First-principles data

1. CuTe$_{2}$Cl (P2$_{1}$2$_{1}$2, #18): HSE calculated direct band gap 1.72 eV
2. RbScInSe3 (C2/m): r²SCAN density 3.87 g/cm³, E$_{hull}$ (compound itself excluded from the hull) 15 meV/atom, atomisation energy per atom 3.91 eV/atom
3. layered perovskite TiLaLiO$_{4}$: HSE calculated direct band gap 4.14 eV
4. TlBCl4 (I-42m): r²SCAN density 3.43 g/cm³, atomisation energy per atom 3.41 eV/atom
5. LaSeI (P2$_{1}$/c, #14): GGA-PBE enthalpy of formation -1.82 eV/atom
6. NiPr$_{2}$O$_{4}$ (P4$_{2}$/ncm, #138): r²SCAN+U cell volume per atom 13.4 Å³ per atom; vs lab value: volume 13.10 Å³/atom (diffraction)
7. MnTeO$_{4}$ (I4$_{1}$md, #109): PBE+U calculated bandgap 0.00 eV
8. TcCsCl$_{5}$ (Pmmn, #59): r²SCAN+rVV10 density 3.58 g/cm³, E$_{hull}$ (compound itself excluded from the hull) 93 meV/atom, atomisation energy per atom 3.43 eV/atom
9. KOCN (Ima2, #46): HSE calculated bandgap 6.36 eV
10. Mo$_{5}$Ta$_{4}$ (P-3m1, #164): r²SCAN rigidity modulus 98 GPa, tensile modulus 259 GPa
11. wolframite-type MoMnO$_{4}$ (P2/c, #13): the filling of voids (a learned potential's choice of filling) lithium uptake in atoms per formula unit 1
12. PaPtSi (P3m1): r²SCAN cell volume per atom 19.5 Å³ per atom